Pt2Sn in P63/mmc, at 10 GPa | SCAN | mean atomic volume: 15.9 Å³/atom
AgTlTe in Pnma | DFT-PBEsol | mean atomic volume: 26.8 Å³/atom [expt.: volume = 27.44 Å³/atom (diffraction)]
Ge1 Mo1 Si5 W2 in Cm, biaxial ε∥ = +2%, (100) plane | DFT-r2SCAN | longest Mo bond length in the first coordination shell: 2.679 Å | strain perpendicular to the (100) plane: -0.615 %
ordered Zr0.25Ti0.75Si in Pm, biaxial ε∥ = +3.6%, (001) plane | DFT-PBEsol | theoretical band gap: 0.00 eV
Ni1 Pt2 Si4 Ti1 in Pm, +2% strain applied along the [010] axis | DFT-PBE | lattice parameter a: 5.475 Å | length of lattice vector b: 3.577 Å | c-axis lattice parameter: 6.078 Å | density: 8.496 g/cm³ | average nearest-neighbour interatomic distance: 2.429 Å | shortest Pt–X distance (X in the first shell): 2.425 Å
gallium telluride in R3m | DFT (LDA) | energy relative to the P63/mmc phase: -1.88 meV per atom
CaLaV3O7 in P21 | PBE+U | enthalpy of formation: -2.86 eV per atom
Co1 Pd1 in R-3m | SevenNet-0 (machine-learned potential) | energy relative to the P-6m2 phase: -4.09 meV per atom
Hf1 O8 Si1 Zr2 in I-4, pressurized to 15 GPa | DFT-PBE | relative volume change: -6.053 %
Cl6 Cs2 Ga1 Li1 in Fm-3m, pressurized to 4 GPa | DFT-PBE | mean atomic volume: 23.8 Å³/atom
Pb2ZrTiO6 in Amm2 | SevenNet-0 (machine-learned potential) | mean atomic volume: 14.4 Å³/atom
ordered CaCl1.5Br0.5 in P-6m2 | HSE06+D4 | theoretical band gap: 5.23 eV